Computed values

We ran DFT-HSE06 on Sc3Zn4Si2(10-10) surface in P-62m, hexagonal (slab thickness = 11.1 Å) and found that its theoretical VBM–CBM gap is 0.00 eV.
We ran DFT-PBEsol on neutral barium on the lanthanum site (Ba_La) (site 1 of 2) in BaLa5S8 in I-4, tetragonal (28-atom host supercell) and found that its mean density of states in a window of roughly ±0.4 eV centred on E_F is 0.515 states/eV per atom.
When BiIn2GaS6 in P21/m is calculated with DFT-r2SCAN, the E_f is -0.73 eV per atom.
We ran BLYP on a neutral barium monovacancy (V_Ba) (6-fold site) in Ba3SrTa2O9 in P6_3/m, hexagonal (30-atom host supercell) (remark: doubtful: the moment doesn't fit the electron count, so bands are partly filled on this k-mesh) and found that its theoretical largest eigenvalue gap in the neighborhood of the Fermi level is 4.056 eV and its theoretical E_gap (HOMO-LUMO) is 0.000 eV.
When Pu2ZnPd3 in R-3m, rhombohedral is calculated with DFT-HSE06, the net spin moment is 1.96 μB per atom.
We ran EAM (force field) on Fe4Ni(10-11) surface in R-3m, rhombohedral (slab thickness = 4.2 Å) and found that its surface energy γ is 1.64 J/m2.
We ran DFT-PBEsol on RuRh2Pd(11-20) surface in R-3m, rhombohedral (slab thickness = 5.4 Å) and found that its work function Φ is 4.82 eV.
When In substituting for Cu (site 2 of 3) in γ-CuMoO4 in P-1 (1 in 6) is calculated with DFT-r2SCAN, the substitutional energy is -2.15 eV.
We ran MS2 on PdAuSn8 in P2/c, monoclinic and found that its theoretical VBM–CBM gap is 0.00 eV.
We ran DFT-PBEsol on NbMo2Pt2Si6 in Cm and found that its mean density of states in a window of roughly ±0.4 eV centred on E_F is 0.503 states/eV per atom, its shear modulus (VRH average) is 76.05 GPa, its VRH Young's modulus is 202.4 GPa, its Poisson's ratio ν_H in the Hill approximation is 0.331, its polycrystalline longitudinal sound velocity is 5.803 km s⁻¹ and its transverse wave speed c_T in a polycrystalline solid is 2.919 km s⁻¹.
When arsenic at the tellurium position (As_Te) in tetradymite (Bi2Te2S) (1-in-14 replacement) is calculated with r²SCAN+D3(BJ), the theoretical largest eigenvalue gap in the neighborhood of the Fermi level is 0.490 eV and the theoretical E_gap (HOMO-LUMO) is 0.000 eV. As measured, undoped Bi2Te2S (R-3m) has a band gap of 0.22 eV (polycrystal, from the Seebeck coefficient against temperature).
When Sc3AuGa2 in P4/mmm, tetragonal is calculated with PET-OMat-S (machine-learned potential), the shear modulus (VRH average) is 31.13 GPa, the VRH Young's modulus is 83.00 GPa, the C11 is 98.57 GPa, the C12 is 78.64 GPa, the C13 is 74.31 GPa and the C33 is 95.51 GPa.
We ran MACE-MPA-0 (machine-learned potential) on HfZrAg in I4mm, tetragonal and found that its lowest Γ-point phonon frequency excluding acoustic modes (imaginary reported as negative) is 104.5 1/cm.
We ran DFT (LDA) on a two-dimensional (2D) nanosheet of NbMn2S6 in C2/m, monoclinic (layer number N = 1) (remark: doubtful: it includes the strain energy of another functional's geometry) and found that its E_f is -0.83 eV per atom.
When a neutral Se-on-Pb antisite (next to 4 Se and 1 Te) in Pb2Cd6Se5Te3 in P1 (32-atom cell, from the pure elements) is calculated with DFT-HSE06, the defect formation enthalpy ΔH_f is 1.52 eV.
We ran MS1 on Mg2IrSi2(100) surface in P4/mbm, tetragonal (slab thickness = 9.3 Å) and found that its mean density of states in a window of roughly ±0.2 eV centred on E_F is 0.391 states/eV per atom.